Q: What does PBE give for a two-dimensional (2D) nanosheet of iron dibromide (FeBr2) (parallel bilayer, Br-on-Fe stacking)?
A: The net moment is 1.33 μB per atom.

Task: estimate the PBEsol+D3 result for a sheet of BiSbSeTe2 (remark: doubtful).
Answer: ionization potential 5.18 eV

Task: estimate the MS2 result for TiCoPtCu (space group Pmmm, orthorhombic).
Answer: density of states within about 0.4 eV of the Fermi level 0.336 states/eV per atom

Task: estimate the HSE06 result for CdMnO2 (space group P3m1) (remark: not the ground state).
Answer: net moment 1.25 μB per atom

Q: What does PBE+D3(BJ) give for a two-dimensional (2D) nanosheet of InGaSeTe (180°-twisted bilayer with Se in the hollow position) (remark: doubtful)?
A: The ionization potential is 4.77 eV.

Task: estimate the RPBE result for CsSnBrCl2 perovskite (space group P4/mmm, tetragonal) (remark: doubtful: it includes the strain energy of another functional's geometry).
Answer: energy of formation -1.62 eV per atom

Task: estimate the MACE-MPA-0 (machine-learned potential) result for HfGeSi2O8 (space group Imm2) (1 + 1 superlattice).
Answer: highest zone-centre vibration of the computed cell 906.8 cm⁻¹

Q: What does PBEsol give for Mn2NiCuBi2 (space group P-4m2, tetragonal)?
A: The density of states within about 0.4 eV of the Fermi level is 0.356 states/eV per atom, the spin polarisation near the Fermi level is -2.26 % and the largest spin moment on one atom is 3.898 μB.

Q: What does PET-OMat-S (machine-learned potential) give for Nb2Mo2W2IrPt (space group P1, triclinic) (superlattice with 2/2 periodicity)?
A: The energy of formation is -0.17 eV per atom.

Q: What does HSE06 give for a two-dimensional (2D) nanosheet of ZrSSe?
A: The calculated smallest direct gap is 2.044 eV.

Q: What does PBE+D3(BJ) give for a two-dimensional (2D) nanosheet of titanium(IV) selenide (TiSe2) (parallel bilayer, Se-on-Ti stacking)?
A: The lattice constant a is 3.444 Å, the mean distance to the nearest neighbour is 2.566 Å, the height between the outermost atoms is 9.452 Å and the spacing of the two layers' centres is 6.204 Å.

Task: estimate the PBEsol result for Zr2S2TeSe (space group P3m1, trigonal).
Answer: density of states within about 0.4 eV of the Fermi level 0.193 states/eV per atom

Q: What does revPBE give for HfTiTa2Nb2C6 (space group P3m1, trigonal) (superlattice with 1/1 periodicity)?
A: The calculated band gap is 0.00 eV.

Q: What does SevenNet-0 (machine-learned potential) give for YIrMg (space group Imma, orthorhombic)?
A: The bulk modulus is 87 GPa.

Q: What does HSE06 give for hexagonal cadmium monosulfide?
A: The calculated band gap is 1.88 eV.
In the lab, it shows a band gap of 2.4 eV (295 K).

Task: estimate the PBE result for hcp cobalt metal.
Answer: density of states within about 0.4 eV of the Fermi level 0.893 states/eV per atom, spin polarisation near the Fermi level -59.23 % and largest spin moment on one atom 1.592 μB
Experiment gives it an ordered moment of 1.71 μB (powder, for Co).

Task: estimate the HSE06 result for TiSi2C3 (space group P6_3mc, hexagonal).
Answer: calculated band gap 1.88 eV

Task: estimate the PBE result for MgScAu6 (space group P-3m1, trigonal) (superlattice with 2/2 periodicity).
Answer: calculated band gap 0.00 eV

Q: What does PBEsol give for PdRuFe4 (space group Cmmm, orthorhombic) (superlattice with 1/1 periodicity) (remark: doubtful: it includes the strain energy of another functional's geometry)?
A: The energy of formation is 0.15 eV per atom.

Task: estimate the PBE+D3(BJ) result for a two-dimensional (2D) nanosheet of niobium(IV) selenide (NbSe2).
Answer: work function 5.51 eV

Q: What does PBE give for potassium metatantalate (KTaO3) (space group Amm2, orthorhombic)?
A: The calculated band gap is 2.16 eV.
When KTaO3 (perovskite, Pm-3m) is measured, the band gap is 3.5 eV (approximate).

Task: estimate the HSE03 result for LiBiSn2O6 (space group R3, rhombohedral).
Answer: calculated band gap 3.08 eV

Q: What does PBEsol+D3 give for cubic LaAlO3 (space group Pm-3m)?
A: The mean electron mass is 0.51 electron masses.

Q: What does PBE+D3(BJ) give for a two-dimensional (2D) nanosheet of ordered GaTe0.5Se0.5?
A: The lattice constant a is 3.933 Å, the mean distance to the nearest neighbour is 2.519 Å and the height between the outermost atoms is 4.919 Å.

Task: estimate the MACE-MPA-0 (machine-learned potential) result for CoNiSi2Ge2 (space group R-3m) (2 + 2 superlattice).
Answer: elastic constant C44 44.29 GPa, highest zone-centre vibration of the computed cell 300.9 cm⁻¹, Poisson's ratio (Hill average) 0.349, longitudinal speed of sound in a polycrystal 5.858 km/s, transverse speed of sound in a polycrystal 2.822 km/s and elastic Debye temperature 388.6 K

Task: estimate the PBE+D3(BJ) result for InGaPSb (space group P3m1, trigonal).
Answer: density of states within about 0.4 eV of the Fermi level 0.176 states/eV per atom

Q: What does r2SCAN+D3(BJ) give for SnGeS2Se2 (space group P3m1, trigonal) (superlattice with 1/1 periodicity)?
A: The bulk modulus is 36 GPa.

Task: estimate the PBEsol+D3(BJ) result for a sheet of InS (two layers, parallel, S over In).
Answer: ionization potential 6.00 eV

Q: What does PBE give for BaSrCa2N2Cl2 (space group R3m, rhombohedral) (superlattice with 2/2 periodicity)?
A: The volume is 22.3 Å³ per atom.

Q: What does HSEsol give for a two-dimensional (2D) nanosheet of ordered AlSe0.5S0.5 (parallel bilayer, Se-on-Al stacking)?
A: The electron affinity is 3.99 eV.

Q: What does PBE+D3(BJ) give for a sheet of WSSe (two layers, turned 180°, S over W)?
A: The binding energy of the two layers is 0.552 J/m².

Task: estimate the PET-MAD-S 1.6 (machine-learned potential) result for Cd3ZnS2TeSe (space group Pm, monoclinic) (superlattice with 1/1 periodicity).
Answer: elastic Debye temperature 203.6 K